Crystal & Symmetry & Case & Theory & Remark & Result & experiment \\
\hline
corundum-type divanadium trioxide & R$\bar{3}$c & +2% [1$\bar{1}$00] uniaxial strain & PBE & - & c lattice constant 14.06 angstrom; theoretical density 5.015 g/cm^3; avg. NN distance r$_{NN}$ 1.973 angstrom; shortest O–X distance (X in the first shell) 1.971 angstrom; longest O–X distance (X = first-shell neighbor) 2.056 angstrom; average transverse strain -0.622 % & unstrained V2O3 (R-3c): density 4.87 g/cm³ (293 K); unstrained V2O3 (corundum, R-3c): c = 14.002 Å (298 K) \\
Ba$_2$MnFeO$_6$ & P4/mmm & -1.6% [100] uniaxial strain & PBEsol & - & c lattice constant 7.848 angstrom; theoretical density 6.773 g/cm^3; avg. NN distance r$_{NN}$ 2.099 angstrom; shortest O–X distance (X in the first shell) 1.919 angstrom; longest O–X distance (X = first-shell neighbor) 1.966 angstrom; average transverse strain 0.516 % & - \\
MgZn$_4$S$_4$Se & R3m & biaxial ε$_∥$ = -0.75%, (10$\bar{1}$0) plane & PBEsol & - & c lattice constant 47.18 angstrom; theoretical density 4.029 g/cm^3; avg. NN distance r$_{NN}$ 2.336 angstrom; shortest Se–X distance (X in the first shell) 2.400 angstrom; longest Se–X distance (X = first-shell neighbor) 2.427 angstrom; out-of-plane strain ε$_⊥$ for the (10$\bar{1}$0) orientation 0.680 % & - \\
Re$_2$S$_3$Se & P-6m2 & - & rev-vdW-DF2 & doubtful & c lattice constant 24.82 angstrom & - \\
NbOCl3 & P-421m & - & r2SCAN+D3(BJ) & doubtful & c lattice constant 3.880 angstrom; avg. NN distance r$_{NN}$ 2.135 angstrom; shortest Nb–X distance (X in the first shell) 1.783 angstrom; longest Nb–X distance (X = first-shell neighbor) 1.783 angstrom & a = 10.896, c = 3.948 Å (diffraction) \\
rhombohedral elemental antimony & - & +2.4% [0001] uniaxial strain & PBE & doubtful & c lattice constant 11.73 angstrom & unstrained Sb (trigonal, R-3m): a = 4.307, c = 11.273 Å \\
Ba$_2$NbZrO$_6$ & P4/mmm & biaxial ε$_∥$ = -1.5%, (100) plane & PBEsol & - & c lattice constant 8.161 angstrom; theoretical density 6.645 g/cm^3; avg. NN distance r$_{NN}$ 2.200 angstrom; shortest Zr–X distance (X in the first shell) 2.036 angstrom; longest Zr–X distance (X = first-shell neighbor) 2.087 angstrom; out-of-plane strain ε$_⊥$ for the (100) orientation 0.914 % & - \\
Li$_4$PbSe$_2$I$_2$ & P4/mmm & +1.2% [100] uniaxial strain & PBE & - & c lattice constant 11.45 angstrom; theoretical density 4.197 g/cm^3; avg. NN distance r$_{NN}$ 2.703 angstrom; shortest I–X distance (X in the first shell) 3.055 angstrom; longest I–X distance (X = first-shell neighbor) 3.344 angstrom; average transverse strain -0.371 % & - \\
AgAsO$_3$ & R3m & - & PBEsol & doubtful & c lattice constant 7.561 angstrom & - \\
tetragonal lead(II) titanate & - & - & PBEsol & doubtful & c lattice constant 4.263 angstrom & a = 3.899, c = 4.153 Å (tetragonal perovskite) \\
lead zirconate titanate 50/50 & P4mm & biaxial ε$_∥$ = -3%, (100) plane & PBEsol & - & c lattice constant 4.136 angstrom; theoretical density 8.286 g/cm^3; avg. NN distance r$_{NN}$ 2.035 angstrom; shortest Zr–X distance (X in the first shell) 1.977 angstrom; longest Zr–X distance (X = first-shell neighbor) 2.159 angstrom; out-of-plane strain ε$_⊥$ for the (100) orientation 2.191 % & - \\
Pb3CdSeTe3 & Pmmm & -2.4% uniaxial strain along [010] & PBEsol & doubtful & c lattice constant 8.798 angstrom & - \\
ordered Si$_{0.5}$Ge$_{0.25}$Sn$_{0.25}$ & P3m1 & biaxial ε$_∥$ = +1.2%, (10$\bar{1}$0) plane & PBE & - & c lattice constant 13.72 angstrom; theoretical density 4.051 g/cm^3; avg. NN distance r$_{NN}$ 2.475 angstrom; shortest Si–X distance (X in the first shell) 2.400 angstrom; longest Si–X distance (X = first-shell neighbor) 2.582 angstrom; out-of-plane strain ε$_⊥$ for the (10$\bar{1}$0) orientation -0.568 % & - \\
Zn$_4$Ta$_2$O$_9$ & P$\bar{3}$c1 & biaxial ε$_∥$ = +1%, (10$\bar{1}$0) plane & LDA & - & c lattice constant 14.15 angstrom; theoretical density 7.932 g/cm^3; shortest Ta–X distance (X in the first shell) 1.886 angstrom; longest Ta–X distance (X = first-shell neighbor) 2.133 angstrom; out-of-plane strain ε$_⊥$ for the (10$\bar{1}$0) orientation -0.984 % & - \\
MgZnGe$_2$O$_6$ & R3 & -1.2% [11$\bar{2}$0] uniaxial strain & PBEsol & - & c lattice constant 13.87 angstrom; theoretical density 5.597 g/cm^3; avg. NN distance r$_{NN}$ 1.896 angstrom; shortest Zn–X distance (X in the first shell) 1.981 angstrom; longest Zn–X distance (X = first-shell neighbor) 1.991 angstrom; average transverse strain 0.372 % & - \\
Ni$_2$Cu$_3$Al$_3$ & C2/m & biaxial ε$_∥$ = +3%, (010) plane & r2SCAN & doubtful & c lattice constant 6.382 angstrom; longest Ni–X distance (X = first-shell neighbor) 2.837 angstrom & - \\
ordered PdSe$_{0.75}$S$_{1.25}$ & R3 & biaxial ε$_∥$ = +3%, (10$\bar{1}$0) plane & r2SCAN & - & c lattice constant 10.74 angstrom; theoretical density 6.023 g/cm^3; avg. NN distance r$_{NN}$ 2.259 angstrom; shortest S–X distance (X in the first shell) 2.036 angstrom; longest S–X distance (X = first-shell neighbor) 2.630 angstrom; out-of-plane strain ε$_⊥$ for the (10$\bar{1}$0) orientation -3.354 % & - \\
t-tellurium & - & biaxial ε$_∥$ = +0.75%, (10$\bar{1}$0) plane & PBE & - & c lattice constant 6.002 angstrom; theoretical density 6.007 g/cm^3; avg. NN distance r$_{NN}$ 2.891 angstrom; shortest Te–X distance (X in the first shell) 2.891 angstrom; longest Te–X distance (X = first-shell neighbor) 2.896 angstrom; out-of-plane strain ε$_⊥$ for the (10$\bar{1}$0) orientation -0.878 % & unstrained Te (metallic, P3121): density 6.25 g/cm³ (293 K); unstrained Te (α, P3121): a = 4.45, c = 5.93 Å \\
EuSnN$_2$ & P3m1 & biaxial ε$_∥$ = -2%, (10$\bar{1}$0) plane & PBE & - & c lattice constant 5.909 angstrom; theoretical density 6.858 g/cm^3; avg. NN distance r$_{NN}$ 2.161 angstrom; shortest Eu–X distance (X in the first shell) 2.313 angstrom; longest Eu–X distance (X = first-shell neighbor) 2.488 angstrom; out-of-plane strain ε$_⊥$ for the (10$\bar{1}$0) orientation 2.450 % & - \\
Sr2HfTiO6 & P4/mmm & -3% uniaxial strain along [100] & PBEsol & - & c lattice constant 4.039 angstrom; theoretical density 6.556 g/cm^3; avg. NN distance r$_{NN}$ 2.114 angstrom; shortest Hf–X distance (X in the first shell) 2.020 angstrom; longest Hf–X distance (X = first-shell neighbor) 2.030 angstrom; average transverse strain 0.819 % & - \\
anatase titanium(IV) oxide & I4$_1$/amd & biaxial ε$_∥$ = +3%, (100) plane & r2SCAN & - & c lattice constant 9.871 angstrom; theoretical density 3.749 g/cm^3; avg. NN distance r$_{NN}$ 1.921 angstrom; shortest Ti–X distance (X in the first shell) 1.908 angstrom; longest Ti–X distance (X = first-shell neighbor) 2.083 angstrom; out-of-plane strain ε$_⊥$ for the (100) orientation -2.490 % & unstrained TiO2 (anatase, I41/amd): c = 9.51 Å (bulk), density 3.9 g/cm³ \\
Rb$_5$Hg$_3$ & P3m1 & - & PBE & doubtful & c lattice constant 22.77 angstrom & - \\
La$_2$NiLiSb$_4$ & P$\bar{4}$m2 & biaxial ε$_∥$ = +1%, (100) plane & PBE & - & c lattice constant 10.22 angstrom; theoretical density 6.764 g/cm^3; avg. NN distance r$_{NN}$ 2.930 angstrom; shortest Ni–X distance (X in the first shell) 2.619 angstrom; longest Ni–X distance (X = first-shell neighbor) 2.637 angstrom; out-of-plane strain ε$_⊥$ for the (100) orientation -0.673 % & - \\
Ag2CoGeO4 & P-3m1 & +1% biaxial strain in the (10-10) plane & PBE+D3(BJ) & - & c lattice constant 14.70 angstrom; theoretical density 6.543 g/cm^3; avg. NN distance r$_{NN}$ 2.012 angstrom; shortest Co–X distance (X in the first shell) 1.899 angstrom; longest Co–X distance (X = first-shell neighbor) 1.909 angstrom; out-of-plane strain ε$_⊥$ for the (10$\bar{1}$0) orientation -0.392 % & - \\
Mg$_4$GeSiO$_8$ & P3m1 & biaxial ε$_∥$ = +2.25%, (10$\bar{1}$0) plane & PBEsol & - & c lattice constant 4.980 angstrom; theoretical density 3.502 g/cm^3; avg. NN distance r$_{NN}$ 1.818 angstrom; shortest Mg–X distance (X in the first shell) 2.040 angstrom; longest Mg–X distance (X = first-shell neighbor) 2.323 angstrom; out-of-plane strain ε$_⊥$ for the (10$\bar{1}$0) orientation -1.615 % & - \\
gallium(III) phosphate & I$\bar{4}$ & +2.4% [110] uniaxial strain & r2SCAN & - & c lattice constant 7.355 angstrom; theoretical density 3.001 g/cm^3; avg. NN distance r$_{NN}$ 1.580 angstrom; shortest P–X distance (X in the first shell) 1.531 angstrom; longest P–X distance (X = first-shell neighbor) 1.532 angstrom; average transverse strain -0.392 % & unstrained GaPO4 (P3121): density 3570 kg/m³ \\
GeSi5C6 & P31m & +1% biaxial strain in the (10-10) plane & PBE & - & c lattice constant 5.180 angstrom; theoretical density 3.584 g/cm^3; avg. NN distance r$_{NN}$ 1.910 angstrom; shortest Si–X distance (X in the first shell) 1.891 angstrom; longest Si–X distance (X = first-shell neighbor) 1.933 angstrom; out-of-plane strain ε$_⊥$ for the (10$\bar{1}$0) orientation -0.299 % & - \\
NbSn$_3$Se$_8$ & P$\bar{6}$m2 & -1.2% [11$\bar{2}$0] uniaxial strain & PBE+D3(BJ) & - & c lattice constant 23.57 angstrom; theoretical density 6.434 g/cm^3; avg. NN distance r$_{NN}$ 2.729 angstrom; shortest Se–X distance (X in the first shell) 2.646 angstrom; longest Se–X distance (X = first-shell neighbor) 2.779 angstrom; average transverse strain 0.331 % & - \\
V$_5$CN$_4$ & R$\bar{3}$m & biaxial ε$_∥$ = -2%, (11$\bar{2}$0) plane & r2SCAN & - & c lattice constant 34.89 angstrom; theoretical density 6.320 g/cm^3; avg. NN distance r$_{NN}$ 2.004 angstrom; shortest N–X distance (X in the first shell) 2.004 angstrom; longest N–X distance (X = first-shell neighbor) 2.110 angstrom; out-of-plane strain ε$_⊥$ for the (11$\bar{2}$0) orientation 1.663 % & - \\
TaWAl10 & P312 & +1.2% uniaxial strain along [11-20] & r2SCAN & - & c lattice constant 8.884 angstrom; theoretical density 5.638 g/cm^3; avg. NN distance r$_{NN}$ 2.748 angstrom; shortest Al–X distance (X in the first shell) 2.735 angstrom; longest Al–X distance (X = first-shell neighbor) 2.887 angstrom; average transverse strain -0.251 % & - \\
wurtzite MgO & P63mc & +1% biaxial strain in the (10-10) plane & PBE & - & c lattice constant 5.164 angstrom; theoretical density 2.728 g/cm^3; avg. NN distance r$_{NN}$ 1.994 angstrom; shortest O–X distance (X in the first shell) 1.994 angstrom; longest O–X distance (X = first-shell neighbor) 2.011 angstrom; out-of-plane strain ε$_⊥$ for the (10$\bar{1}$0) orientation -0.950 % & unstrained MgO (Fm-3m): density 3.58 g/cm³ (Irtran 5) \\
Tl$_5$Te$_3$ & I4/mcm & biaxial ε$_∥$ = +2%, (100) plane & PBEsol & - & c lattice constant 12.96 angstrom; theoretical density 9.293 g/cm^3; avg. NN distance r$_{NN}$ 3.184 angstrom; shortest Tl–X distance (X in the first shell) 3.166 angstrom; longest Tl–X distance (X = first-shell neighbor) 4.085 angstrom; out-of-plane strain ε$_⊥$ for the (100) orientation -1.600 % & unstrained Tl5Te3 (Cr5B3 type, I4/mcm): density 9.29 g/cm³ (X-ray density, X-ray diffraction); unstrained Tl5Te3 (tetragonal, I4/mcm): a = 8.929, c = 12.607 Å (298 K) \\